PbSnCl4, sheet by PBE => cell parameter a 4.338 angstrom, lattice parameter b 7.511 angstrom, average distance from each atom to its closest neighbor 2.900 angstrom, vertical distance between the top and bottom atoms 2.999 angstrom, minimum first-shell distance around Sn 2.891 angstrom, longest Sn bond length in the first coordination shell 2.898 angstrom
monoclinic Si₅Ge₇ [C2] by LDA (remark: doubtful: it includes the strain energy of another functional's geometry) => formation enthalpy 0.15 eV atom⁻¹
AgBiTa4O12 [P-1], on the lattice of AgBiV4O12 by PBE => average distance from each atom to its closest neighbor 1.892 angstrom, average distance from the Ta site to its 5 nearest neighbors 1.949 angstrom
Sc2BiSbSe4Te2, sheet, +2% biaxial strain in its plane by PBEsol => average distance from each atom to its closest neighbor 2.810 angstrom, vertical distance between the top and bottom atoms 6.543 angstrom, minimum first-shell distance around Se 2.640 angstrom, longest Se bond length in the first coordination shell 3.053 angstrom
hexagonal intermetallic VAl [P6̄m2], constrained to the TiAl lattice by PW91 => DOS within ~0.2 eV of EF 0.816 states/eV per atom, avg. Fermi velocity vF 3.070 10⁵ m/s
rutile (TiO₂), (100)-plane biaxial strain: -3% by PBE => calculated minimum vertical band gap 2.125 eV; vs expt.: unstrained TiO2 (rutile, P42/mnm): smallest direct gap 3.2 eV
tetragonal intermetallic SrAl₄ [I4/mmm], uniaxial strain ε = +3% along [001] by PBE+D3(BJ) => wavenumber of the lowest-lying optical phonon at the Brillouin zone centre (negative if imaginary) 83.05 cm^-1
BiI3-type FeCl₃ by LDA => atomic volume 20.4 Å³/atom; vs expt.: volume 23.12 Å³/atom (diffraction)
trigonal ordered In₀.₃₇₅Al₀.₆₂₅Sb [P3m1] by PBEsol (remark: doubtful: the gap is so narrow that the bands may be inverted) => CBM effective mass 0.15 m_0
Ge3Si3N8 [Pm] by PBEsol => minimum first-shell distance around Si 1.725 angstrom, longest Si bond length in the first coordination shell 1.770 angstrom
BiPN₂F₂, two-dimensional crystal by PBE+D3(BJ) => valence band maximum below the vacuum level 5.32 eV
monoclinic NbScP₂Cl₂ [Pm] by vdW-DF-C09 => formation enthalpy -1.23 eV atom⁻¹